Simulation summary

With GGA-PBEsol, we obtain for the Ta-W-Mo-Co compound TaWMo₂Co₁₂ in P-6m2, hexagonal (biaxially strained by +1% in the (0001) plane) a DOS near E_F (about ±0.4 eV) of 0.908 states/eV per atom, a spin polarization around the Fermi energy of -4.65 %, a maximum local spin moment of 0.270 μ_B, a strain energy of 3.815 meV/atom and a mean biaxial stress (tension positive) of 5.646 GPa.

With HSE06+D3(BJ), we obtain for AsFCl₂ in Cm, monoclinic (under 4 GPa pressure) a calculated direct band gap of 4.081 eV and a hole effective mass (harmonic mean over directions) of 1.250 m₀.

With r²SCAN, we obtain for hafnium tin platinum sulfide (HfSnPt₂S₈) in C2/c, monoclinic a hole effective mass (harmonic mean over directions) of 0.922 m₀ and a relative energy taking the C2/m atomic ordering with 67% unlike-species pairs as zero of -8.546 meV/atom.

Calculations on SiF₄ in I-43m, cubic with HSE06+D3 (remark: doubtful: two programs disagree under rVV10) yield a volume per atom of 16 Å³/atom. As measured, SiF4 (I-43m) has a volume of 15.83 Å³/atom (diffraction).

Calculations on V₂WSiGe₅ in P1, triclinic (uniaxially strained by -3.6% along [010]) with r²SCAN yield a cell length a of 4.754 Å, a unit-cell parameter b of 4.600 Å, a c of 6.590 Å, a mass density of 8.906 g/cc, an average nearest-neighbor distance of 2.544 Å and a d_min(V–first shell) of 2.539 Å.

Calculations on the Nb-W-Fe compound Nb₃WFe₂ in P4/mmm, tetragonal (collinear AFM, moments changing sign from one (110) plane to the next) with r²SCAN yield a total magnetic moment per atom of 0.0 Bohr magnetons per atom.

With vdW-DF3-opt1, we obtain for the W-Ni compound W₅Ni₄ in I4/mmm, tetragonal a DOS near E_F (about ±0.2 eV) of 0.767 states/eV per atom.

With LMBJ, we obtain for SiSn in I-4, tetragonal an electron effective mass of 0.16 m₀.

With r²SCAN, we obtain for titanium chromium tin oxide (Ti₅CrSn₂O) in Cm, monoclinic a cell length a of 9.772 Å, a unit-cell parameter b of 6.100 Å, a c of 4.659 Å, a mass density of 6.518 g/cc, an average nearest-neighbor distance of 2.226 Å and a conventional unit cell angle β of 91.88 deg.

Calculations on barium lanthanum titanium oxide (BaLaTi₂O₆) in P4/mmm, tetragonal with GGA-PBEsol yield a DOS near E_F (about ±0.2 eV) of 0.260 states/eV per atom.

Calculations on rubidium chloride (RbCl₂) in I4/mmm, tetragonal with HSE yield an electron effective mass of 1.43 m₀.

With GGA-PBEsol, we obtain for tungsten titanium oxide (WTi₃O₈) in Immm, orthorhombic (biaxially strained by +2.4% in the (001) plane, cell otherwise fixed) a total magnetic moment per atom of 0.1 Bohr magnetons per atom.

Calculations on Cu₂MnGeS₄ in I-42m, tetragonal (biaxially strained by +1% in the (001) plane) with GGA-PBEsol yield a volume per atom of 19 Å³/atom.

Calculations on In4NP2Sb in P3m1 (P3m1 order with 20% unlike pairs) with HSE yield a DOS near E_F (about ±0.4 eV) of 0.092 states/eV per atom.

With PET-OMAD-S (machine-learned potential), we obtain for barium strontium gold silicide (BaSrAu₂Si₂) in P-6m2, hexagonal an E_f of -0.7 eV atom⁻¹.

Calculations on Cu₂ZnSnS₃Se in Cc, monoclinic (biaxially strained by +1% in the (001) plane) with SG4 yield a DOS near E_F (about ±0.4 eV) of 0.303 states/eV per atom, a strain energy of 1.152 meV/atom and a mean biaxial stress (tension positive) of 1.011 GPa.

Calculations on gold aluminum tin selenide (AuAlSnSe₄) in I-4, tetragonal with TASK yield a hole effective mass (harmonic mean over directions) of 0.400 m₀.

Calculations on the Fe-Ru-Zn compound FeRuZn₆ in Cmcm, orthorhombic with PBEsol+DMFT yield a maximum PM-phase persistent d-shell moment of 1.844 μ_B and a largest instantaneous d-shell magnetic moment of 2.151 μ_B.

With HSE06+D3, we obtain for C₁₀H₉BrN₂O in P-1, triclinic a calculated bandgap of 4.1 eV.

Calculations on Rb2VSeCl5 in I4mm with GGA-PBEsol (remark: doubtful) yield a hole effective mass (harmonic mean over directions) of 1.534 m₀.

Calculations on HfCo4Ge6 in I-42m with MACE-MPA-0 (machine-learned potential) yield a G_VRH of 62.38 GPa, a modulus of elasticity (Hill average) of 163.8 GPa, an elastic modulus C11 of 250.6 GPa, an elastic modulus C12 of 84.11 GPa, an elastic modulus C13 of 99.23 GPa and an elastic modulus C33 of 247.1 GPa.

With r²SCAN, we obtain for the Pt-In compound Pt₃In₂ in P6₃/mmc, hexagonal (uniaxially strained by -2% along [1-100]) a strain averaged over the two transverse directions of 0.664 %.

Calculations on rubidium titanium bromide (RbTiBr₃) in P6₃/mmc, hexagonal with PBEsol+DMFT yield a maximum PM-phase persistent d-shell moment of 1.495 μ_B, a largest instantaneous d-shell magnetic moment of 1.886 μ_B and a quasiparticle mass enhancement of 4.082.

With PET-OMat-S (machine-learned potential), we obtain for the Sc-Ru-Zn compound Sc₃Ru₄Zn in R-3m, rhombohedral (remark: without LO-TO splitting) a top zone-centre optical mode of 247 cm⁻¹.

With GGA-PBEsol, we obtain for the Zr-Ir-Al compound ZrIr₆Al in P4/mmm, tetragonal (uniaxially strained by -2% along [001]) a DOS near E_F (about ±0.2 eV) of 0.808 states/eV per atom, a strain energy of 4.212 meV/atom and a σ_uniaxial (tensile > 0) of -4.741 GPa.

With PBEsol+D3(BJ), we obtain for icosahedral boron arsenide (B₆As) (+0.75% shear, axes [0001] and [11-20]) a calculated direct band gap of 2.592 eV. Experimentally, B6As (R-3m) has a smallest direct gap of 3.46 eV (film, room-temperature spectroscopic ellipsometry).

Calculations on V₅B₂C₂ in P6₃/mmc, hexagonal with GGA-PBE yield a total magnetic moment per atom of 0.0 Bohr magnetons per atom.

Calculations on TeAs₂ in P-3m1, trigonal (uniaxially strained by +0.75% along [1-100]) with r2SCAN+D3(BJ) yield a cell length a of 3.937 Å, a c of 16.66 Å, a mass density of 6.210 g/cc, an average nearest-neighbor distance of 2.713 Å, a d_min(As–first shell) of 2.575 Å and a largest As–ligand distance in the first coordination shell of 2.959 Å.

Calculations on the Cu-Co-Pt-Al compound Cu₂Co₃PtAl₂ in Pmmm, orthorhombic (lattice parameters set to Ir₂Co₃PtAl₂ values) with r²SCAN yield an average nearest-neighbor distance of 2.583 Å and a ⟨d_NN⟩ (Cu site, 12-fold coordination) of 2.652 Å.

Calculations on rubidium osmium sulfide (Rb₃OsS₄) in I4/mmm, tetragonal with MACE-MPA-0 (machine-learned potential) (remark: doubtful: it relaxed to a cell whose proportions differ from the given one's by over 8%) yield a volume per atom of 33 Å³/atom.

Calculations on La2SbS in Imma with r²SCAN yield a volume per atom of 30 Å³/atom.

Calculations on zirconium titanium telluride (ZrTi₃Te₈) in R-3m, rhombohedral with rVV10 yield an E_f of -0.7 eV atom⁻¹.